Computed values

formula & space group & functional & compression modulus [GPa] & experiment \\
\hline
monoclinic ZnFe$_{2}$Se$_{4}$O$_{12}$ & No. 7 & r2SCAN+U & 53 & - \\
trigonal SnAs$_{2}$O$_{6}$ & No. 162 & r2SCAN & 129 & - \\
rhombohedral WTe$_{2}$ (tungsten telluride) & No. 160 & r2SCAN+rVV10 & 40 & - \\
BeZn2Si3As6 & I-42d & r2SCAN & 79 & - \\
hexagonal GaZnLa$_{3}$SeS$_{6}$ & No. 173 & r2SCAN+rVV10 & 62 & - \\
trigonal Bi$_{2}$PtNi & No. 164 & r2SCAN+rVV10 & 114 & - \\
Zr5Ge3 & I4/mcm & r2SCAN & 127 & - \\
monoclinic GaY$_{5}$Te$_{4}$ & No. 12 & r2SCAN+rVV10 & 63 & - \\
NiAlGe & F-43m & PBEsol & 134 & - \\
cubic ordered MgSe$_{0.75}$S$_{0.25}$ & No. 215 & r2SCAN+rVV10 & 53 & - \\
orthorhombic Au$_{9}$MgK$_{2}$ & No. 47 & r2SCAN & 80 & - \\
trigonal Al$_{5}$Ba$_{2}$As$_{5}$ & No. 156 & r2SCAN & 59 & - \\
monoclinic La$_{2}$CuSe$_{4}$O$_{12}$ & No. 14 & r2SCAN+U+rVV10 & 55 & - \\
triclinic InZnHgLiSe$_{2}$S$_{2}$ & No. 1 & r2SCAN+rVV10 & 51 & - \\
tetragonal ZnThSbN & No. 129 & r2SCAN+rVV10 & 79 & - \\
γ2-Al$_{8}$Mn$_{5}$ & - & r2SCAN & 87 & - \\
orthorhombic SnMn$_{2}$N$_{3}$ & No. 36 & r2SCAN & 136 & - \\
monoclinic AuPtSe$_{4}$ & No. 10 & r2SCAN+D4 & 41 & - \\
KAl5Sb4Te2 & I-4m2 & r2SCAN+rVV10 & 42 & - \\
Ra2MnO3 & Pnma & r2SCAN+U & 73 & - \\
monoclinic NbNiO$_{4}$ & No. 12 & r2SCAN & 171 & - \\
rhombohedral PbPd$_{6}$Mn & No. 166 & r2SCAN & 152 & - \\
trigonal CdTl$_{2}$O$_{2}$ & No. 164 & r2SCAN & 33 & - \\
monoclinic PbPoO$_{3}$ & No. 14 & r2SCAN & 44 & - \\
triclinic W$_{4}$Na$_{15}$O$_{20}$ & No. 2 & r2SCAN+U & 62 & - \\
Cs2LiY3Se6 & P321 & r2SCAN+rVV10 & 27 & - \\
monoclinic Cd$_{2}$MgO$_{3}$ & No. 12 & r2SCAN & 151 & - \\
monoclinic CrB$_{2}$O$_{6}$ & No. 4 & r2SCAN+rVV10 & 46 & - \\
tetragonal BeCaSi$_{2}$S$_{6}$ & No. 125 & r2SCAN+rVV10 & 42 & - \\
delta-BiBO & - & r2SCAN+rVV10 & 155 & BiB3O6 (C2): bulk modulus 38 GPa (high-pressure powder XRD) \\
trigonal Bi$_{2}$Be$_{4}$Zr$_{3}$ & No. 164 & r2SCAN+rVV10 & 76 & - \\
trigonal BeSrBa$_{2}$O$_{4}$ & No. 165 & r2SCAN+rVV10 & 83 & - \\